Computed values

Crystal	Symmetry	Case	Functional	Remark	Mean atomic volume [Å³/atom]	lab value
TaNb3S8	P2/m	-1.5% biaxial strain in the (001) plane	MACE-MPA-0 (machine-learned potential)	doubtful: it relaxed to a cell whose proportions differ from the given one's by over 8%	20.1	-
CuGaSn	No. 107	-	GGA-PBEsol	-	17.9	-
GeSiN2O	Cc	at 2 GPa	PET-OMat-S (machine-learned potential)	-	12.9	-
Ag2Nb2O3Se3	No. 146	at 8 GPa	GGA-PBE	-	16.4	-
B2NP	No. 187	at 3 GPa	PET-MAD-S 1.6+D3(BJ) (machine-learned potential)	-	12.1	-
TiV2NbSi4	No. 25	-	PET-MAD-S 1.6 (machine-learned potential)	-	14.2	-
Ga3Ge2	R-3m	-	optB88-vdW	-	20.5	-
Ba4RuCoO8	No. 65	-	PBE+U	-	15.8	-
TiTa	No. 123	-	GGA-PBE	-	17.9	-
CdNiCl4	C2/m	-2.4% uniaxial strain along [010]	LDA	-	19.9	-
Sc4N3F3	No. 5	uniaxial [100] strain of +2%	GGA-PBEsol	-	12.7	-
AgInSe2	I41/amd	-	LDA	-	21.5	AgInSe2 (I-42d): volume 27.27 Å³/atom (diffraction)